compound	symmetry	system	method	remark	result	experiment
Nb2Mo3	C2/m	(100) surface, 6.5 Å film	DFT-PBEsol	-	work function φ 4.13 eV	-
NaYS2	R-3m	(11-20) surface, 4.0 Å film	DFT-PBE	-	calculated Eg^dir 3.133 eV	-
NiCoGeSi(100) slab	#4	13.7 Å film	DFT-PBE	-	density of states N(E) averaged over approximately EF ± 0.2 eV 0.546 states/eV per atom	-
TlNi2S2(101) slab	#139	10.7 Å film	DFT-PBEsol	-	surface energy 0.51 J/m²	-
Ti3CN2	P-3m1	Hf substituting for Ti (next to 6 N), 1 in 12	DFT-r2SCAN	-	length of lattice vector a 3.042 Å; c-axis lattice parameter 7.441 Å; average of the 6 shortest interatomic distances from the doping site 2.166 Å; ΔV_atom/V_atom 2.063 %	-
LaSi (lanthanum monosilicide)	#63	(100) surface, 9.2 Å film	DFT-r2SCAN	-	density of states N(E) averaged over approximately EF ± 0.2 eV 0.789 states/eV per atom	-
K4AgAuAs2	C2/m	-	DFT-PBEsol	-	average bond length from As to its 2 closest atoms 2.509 Å	-
Zn2SrSb2(11-20) slab	#164	6.8 Å film	DFT-PBEsol	-	calculated Eg 0.57 eV	bulk Zn2SrSb2 (P-3m1): band gap 0.27 eV (polycrystal, thermal gap from the Seebeck maximum)
ZrTiSi2	Pmn21	Ge substituting for Si (next to 2 Si, 3 Ti and 4 Zr), 1 in 16	PET-MAD-S 1.6 (machine-learned potential)	-	substitution energy E_sub 0.35 eV	-
Cd6S5Se	#8	-	DFT-PBE	doubtful: it includes the strain energy of another functional's geometry	formation enthalpy -0.64 eV atom⁻¹	-
LiCuO	Cmme	neutral Li-on-Cu antisite, 24-atom cell, from the pure elements	MACE-MPA-0 (machine-learned potential)	-	formation enthalpy -1.51 eV	-
NbPt2Si3	Pmc21	neutral Si vacancy (next to 2 Nb, 4 Pt and 2 Si), 24-atom cell, from the pure elements	DFT (LDA)	-	formation enthalpy 3.40 eV	-
Pb3SnSe4	#221	-	DFT (LDA)	doubtful: the result may have an error that comes from the set-up or the analysis	G_Hill 34.08 GPa; isotropic Young's modulus in the Voigt–Reuss–Hill (VRH) scheme 86.10 GPa; ν (Hill average) 0.263; longitudinal wave velocity of the polycrystalline aggregate 3.589 km/s; shear sound speed (polycrystalline) 2.035 km/s; Debye temperature (elastic) 225.6 K	-
FeCo2	P-6m2	(11-20) surface, 7.3 Å film	DFT-r2SCAN	-	total magnetic moment per atom 2.18 μ_B/atom	-
SiC (silicon carbide)	#156	(11-20) surface, 9.3 Å film	Tersoff (force field)	-	surface energy 2.33 J/m²	SiC (hexagonal, P63mc): mean surface energy 3 J/m²
BiTaN2S	P-6m2	neutral Bi vacancy, 30-atom cell	DFT-PBEsol	-	density of states N(E) averaged over approximately EF ± 0.4 eV 0.343 states/eV per atom	-
ordered Zn0.25Cd0.75Se	#121	2D sheet, 3 layers	PBE+D3(BJ)	-	ionization energy 5.80 eV	-
Al2CuRh(110) slab	#123	8.4 Å film	DFT (LDA)	doubtful: it includes the strain energy of another functional's geometry	surface energy 1.72 J/m²	-
NiCoSi4(100) slab	#59	5.7 Å film	DFT (LDA)	doubtful	density of states N(E) averaged over approximately EF ± 0.2 eV 0.511 states/eV per atom	-
Cu3Au-type Zn3Ti(111) slab	-	6.7 Å film	LDA (VWN)	-	density of states N(E) averaged over approximately EF ± 0.2 eV 0.909 states/eV per atom	-
TiCu2Co	#99	-	DFT-PBE	doubtful	density of states N(E) averaged over approximately EF ± 0.2 eV 0.565 states/eV per atom	-
NaH (sodium hydride)	#139	neutral v_Na center, under +1% of biaxial strain in the (001) plane, 32-atom cell	DFT-PBE	-	total spin magnetic moment of the cell 0.999 μB; highest spin moment of any atom 0.037 μB	-
HfO2 (hafnia)	#29	(100) surface, 5.2 Å film	SevenNet-0 (machine-learned potential)	-	surface energy 1.06 J/m²	-
GeSiCSn	Pm	neutral Si vacancy (next to 4 Ge), 24-atom cell, from the pure elements	DFT-r2SCAN	-	formation enthalpy 0.64 eV	-